DFT results

At the r²SCAN+rVV10 level, Sb$_2$Te$_3$ in Pnma, orthorhombic shows a total magnetic moment per atom of 0.00 μB/atom. According to DFT (r2SCAN), the indium hafnium nitride InHf$_6$N$_4$ in R$\bar{3}$m, rhombohedral has a r2SCAN resistivity of a square wire of width 8 nm at 300 K of 60.3 μΩ cm. According to Boltzmann equation in r²SCAN+U, the platinum titanium oxide Pt$_2$TiO$_6$ in P2$_1$2$_1$2, orthorhombic has a relative contribution of phonon coherences to the lattice thermal conductivity at 300 K (BTE, r2SCAN+U) of 1.99 %, a ratio of maximum to minimum directional lattice thermal conductivity at 300 K from the Boltzmann transport equation with r2SCAN+U of 1.10, a κ$_{lat}$ along the lowest-conductivity axis (T = 300 K, BTE, r²SCAN+U) of 17.59 W/(m K), an average phonon linewidth-to-frequency ratio at 300 K from the Boltzmann transport equation with r2SCAN+U of 1.03 % and a Tr(κ$_{ph}$)/3 at 300 K from the phonon Boltzmann equation at the r2SCAN+U level of 18.78 W/(m K). At the DFT (LDA) level, OsCu5AgBe3 in P4mm shows a V/N of 10.7 Å³/atom. According to DFT (r2SCAN), NaPrP$_2$S$_6$ in P2$_1$/c, monoclinic has a formation energy from the elements of -1.11 eV/atom. According to DFT (r2SCAN), LiAl4O5(OH)3 in R3m has a total magnetic moment per atom of 0.00 μB/atom. According to DFT (r2SCAN), a (112)-oriented surface of silver zinc aluminum oxide AgZn$_2$AlO$_4$ in I$\bar{4}$2m, tetragonal has a surface energy γ of 1.19 J/m². In the lab, CsCoO2 (Cmce) shows an ordered moment of 2.628 μB (for Co, 300 K, neutron powder diffraction). At the r²SCAN+U level, the cesium cobalt oxide CsCoO$_2$ in I$\bar{4}$2d, tetragonal shows a site magnetic moment (max.) of 2.72 Bohr magnetons, a magnetic polarization J of 0.00 T and an energy advantage of parallel spin alignment over the best alternative arrangement of -295 meV per magnetic atom. At the HSE06 with independent particles level, the zinc gallium telluride ZnGa$_2$Te$_4$ in I$\bar{4}$2m, tetragonal (wavelength: 193) shows an α$_{HSE06}$(193 nm) of 153.02 per μm and an electronic dielectric constant ε$_∞$ (HSE06, IPA) of 8.28. At the r²SCANh level, LaAsS in Pnma, orthorhombic shows a formation energy from the elements of -1.96 eV/atom. According to DFT (r2SCAN), the (001) surface of TlBi in P21/m has a workfunction of 3.61 eV. At the DFT (r2SCAN) level, the Pd$_2$B$_2$O$_5$(100) surface in Pmma, orthorhombic (remark: perhaps lowered by a distortion) shows a surface energy γ of 0.94 J/m².